Calculated properties

CaMg2Ge2 [#139], on the lattice of BaMg2Ge2 by DFT (r2SCAN) -> calculated band gap 0.00 eV
Ti2WCu6 [#191] by SCAN+rVV10 -> calculated band gap 0.00 eV
TaNbSe [#107] by r2SCAN+D3(BJ)+SOC -> calculated band gap 0.00 eV
Pt4Cu3Sn [I4/mmm] by DFT (r2SCAN) -> calculated band gap 0.00 eV
ScZn3AlO6 [#160], -2.25% biaxial strain in the (11-20) plane, other dimensions held by hybrid DFT (HSE06) -> calculated band gap 4.01 eV
BaLaCuS2Se [Cmcm], +1.5% biaxial strain in the (100) plane by hybrid DFT (HSE06) -> calculated band gap 2.11 eV
C4H5N3O2 [#1], at 4 GPa by MN12-SX -> calculated band gap 3.11 eV
BaSrSn2Br12 [#166] by hybrid DFT (HSE06) -> calculated band gap 2.37 eV
FePd2Cu [#139], spins parallel by rMGGAC -> calculated band gap 0.00 eV
thiocarbamide (CH4N2S) [#26], at 2 GPa by rVV10 -> calculated band gap 2.98 eV
Ag2GeS3 [#8] by DFT (PBEsol) -> calculated band gap 0.00 eV [experiment: Ag2GeS3 (Cmc21): optical gap = 2.04 eV (extrapolated as for an indirect gap, at an unstated temperature, by diffuse reflectance, on a polycrystalline sample)]
YGaSn [P6/mmm], on the lattice of PuGaSn by AM05 -> calculated band gap 0.00 eV